First-principles data

Calculations on C14H4S12 (space group P-1, triclinic) (at 2 GPa) with HISS yield a theoretical direct band gap of 2.115 eV. Calculations on Ga3In3Se4Te2 (space group Cm, monoclinic) with PBE0+SOC yield a theoretical direct band gap of 1.706 eV. Calculations on GeSi5 (space group Fmm2, orthorhombic) with DFT (PBEsol) (remark: doubtful: the gap is so narrow that the bands may be crossed or inverted) yield a theoretical direct band gap of 0.258 eV. With HSE06 hybrid DFT, we obtain for AuO8P3 (space group C2/m, monoclinic) a theoretical direct band gap of 5.155 eV and a median optical excitation energy of 14.11 eV. Calculations on AtIBr2 (space group Cmc21) with DFT-LDA yield a theoretical direct band gap of 0.627 eV. With DFT-LDA, we obtain for Ga2AlP3 (space group Cm) a theoretical direct band gap of 1.689 eV. With HSE06+D3, we obtain for PtSSe (space group P2/m, monoclinic) (ordered, space group P2/m, 58% unlike pairs) a theoretical direct band gap of 1.482 eV and an energy measured from that of the P2/m ordering with an unlike-pair fraction of 67% of 1.974 meV per atom. Measurements on BaZrO3 (cubic perovskite, Pm-3m) find a smallest direct gap of 4.86 eV (UV-visible transmittance). With BLYP, we obtain for BaZrO3 (barium zirconate) (space group I4/mcm, tetragonal) a theoretical direct band gap of 3.203 eV. Calculations on BaPbHf2O6 (space group Pmm2) with TPSS yield a theoretical direct band gap of 3.818 eV. With HSE06 hybrid DFT, we obtain for In3Ga2P3Sb2 (space group Imm2) a theoretical direct band gap of 0.513 eV. Calculations on BaSb (space group P-62m, hexagonal) with HSE06 hybrid DFT yield a theoretical direct band gap of 1.158 eV. Calculations on C22H4F8O2 (space group P-1, triclinic) (at 2 GPa) with HISS yield a theoretical direct band gap of 2.890 eV. With vdW-DF-C09, we obtain for NaGaPH (space group P63mc) a theoretical direct band gap of 2.053 eV. With HSE06 hybrid DFT, we obtain for Ruddlesden-Popper Ba4S10Zr3 (space group I4/mmm, tetragonal) a theoretical direct band gap of 1.569 eV. Calculations on LaLuO8V2 (space group I-4m2, tetragonal) (biaxially strained by -2.4% in the (100) plane, cell otherwise fixed) with v2-sregTM yield a theoretical direct band gap of 3.197 eV. Calculations on H16Na2O12S (space group P-1, triclinic) (+0.75% biaxial strain parallel to (001)) with TASK yield a theoretical direct band gap of 8.262 eV. When unstrained Ba3Y4O9 (R3) is measured, the band gap is 5.59 eV (powder, diffuse reflectance). With HSE06 hybrid DFT, we obtain for Ba3Y4O9 (space group R3) (+2% biaxial strain in the (10-10) plane, other dimensions held) a theoretical direct band gap of 4.801 eV. Calculations on C10H16N2O3Te4 (space group C2/c) with DD-r2SCANH yield a theoretical direct band gap of 3.474 eV. Calculations on Cd4HgMgSe4Te2 (space group Pmm2, orthorhombic) (at 6 GPa) with r2SCAN0+SOC yield a theoretical direct band gap of 2.109 eV. Calculations on beta-tungsten disilicide (uniaxially strained by +0.8% along [1-100]) with HSE06 hybrid DFT yield a theoretical direct band gap of 1.117 eV. Calculations on La2STeH2 (space group P-3m1) with HSE06 hybrid DFT (remark: doubtful) yield a theoretical direct band gap of 2.498 eV. Calculations on In3KSb2Te2 (space group P-4m2, tetragonal) with HSE06 hybrid DFT yield a theoretical direct band gap of 0.843 eV. Calculations on BSb (space group P42/mnm) with r2SCAN+D3(BJ) yield a theoretical direct band gap of 0.946 eV. Calculations on LuNbS4 (space group C2/c, monoclinic) with HSE06 hybrid DFT yield a theoretical direct band gap of 1.147 eV. In experiments on unstrained PtS (P42/mmc), the optical gap is 0.8 eV (300 K, direct). Calculations on PtS (space group P42/m) (+1.5% shear strain between [100] and [001]) with GFN1-xTB (tight binding) yield a theoretical direct band gap of 0.623 eV. With HSE06 hybrid DFT, we obtain for Al6As5Sb (space group P3m1, trigonal) a theoretical direct band gap of 1.609 eV. Calculations on NaAgSe (space group Cmme) with PBEsol+D3(BJ) yield a theoretical direct band gap of 2.352 eV. With DD-r2SCANH, we obtain for AgNaS4SnZn (space group I-4, tetragonal) (biaxially strained by +3% in the (100) plane, cell otherwise fixed) a theoretical direct band gap of 2.278 eV. Calculations on C6H2Cl2O4 (space group P21/c) (+1% biaxial strain in the (001) plane) with DD-r2SCANH yield a theoretical direct band gap of 3.405 eV. Calculations on HfTiNi2Si2 (space group R3m) (-1% biaxial strain in the (0001) plane) with TM yield a theoretical direct band gap of 1.019 eV. As measured, unstrained PbS (rocksalt, Fm-3m) has a smallest direct gap of 0.41 eV (300 K). Calculations on PbS (lead sulfide) (space group P63mc, hexagonal) (+1% biaxial strain parallel to (0001)) with DFT-LDA yield a theoretical direct band gap of 0.150 eV. With LAK, we obtain for Br6In2Zr (space group R-3, rhombohedral) a theoretical direct band gap of 2.523 eV.